Q: What does HSE06 hybrid DFT give for GaP4Sb3 (P3m1, No. 156) (at the lattice parameters of In3GaP4)?
A: The average DOS within approximately ±0.2 eV of the Fermi level is 0.278 states/eV per atom.

Q: What does DFT-LDA give for NbNiPt (C2/c, No. 15) ((001) in-plane biaxial strain of +4.5%, no out-of-plane cell relaxation)?
A: The average DOS within approximately ±0.2 eV of the Fermi level is 0.774 states/eV per atom.

Task: estimate the r2SCAN meta-GGA result for HgS2Sn (R-3m, No. 166).
Answer: lowest optical-branch frequency at the BZ center (negative for an imaginary mode) 19.25 cm⁻¹

Task: estimate the MN15-L result for S3SeTiV (Cm, No. 8).
Answer: magnetic moment 0.18 Bohr magnetons per atom

Task: estimate the HSE06 hybrid DFT result for B2Nb4SSn (P-6m2, No. 187).
Answer: lowest optical-branch frequency at the BZ center (negative for an imaginary mode) 93.37 cm⁻¹

Q: What does r2SCAN meta-GGA give for Zr6Sn2O (Fm-3m)?
A: The formation energy is -0.91 eV per atom.

Task: estimate the WC result for IrPd3 (I4/mmm, No. 139).
Answer: average DOS within approximately ±0.2 eV of the Fermi level 1.672 states/eV per atom and ⟨v_F⟩ 2.648 10⁵ m/s

Q: What does r2SCAN+D3(BJ)-ATM give for rhombohedral CuO2Sc (ε_[1-100] = -1.6%, uniaxial)?
A: The atomic volume is 12.5 Å^3/atom.
Experimentally, unstrained CuO2Sc (R-3m) has a volume of 12.75 Å³/atom (diffraction).

Q: What does r2SCAN meta-GGA give for Bi2ClInSe3Te (Cm, No. 8)?
A: The formation energy is -0.58 eV per atom.

Task: estimate the r2SCAN meta-GGA result for MgMo2O4 (Fd-3m, No. 227) (6 GPa).
Answer: average DOS within approximately ±0.4 eV of the Fermi level 0.450 states/eV per atom

Q: What does AM05 give for AuNi2Pt3 (P4/mmm, No. 123) (10 GPa)?
A: The magnetic moment is 0.34 Bohr magnetons per atom.

Q: What does PET-MAD-S 1.6 (machine-learned potential) give for Sr4Te3 (R-3m, No. 166) (uniaxial ε_[11-20] = +2%, ε_⊥ = 0) (remark: without LO-TO splitting)?
A: The highest optical phonon frequency at Γ is 159 cm⁻¹.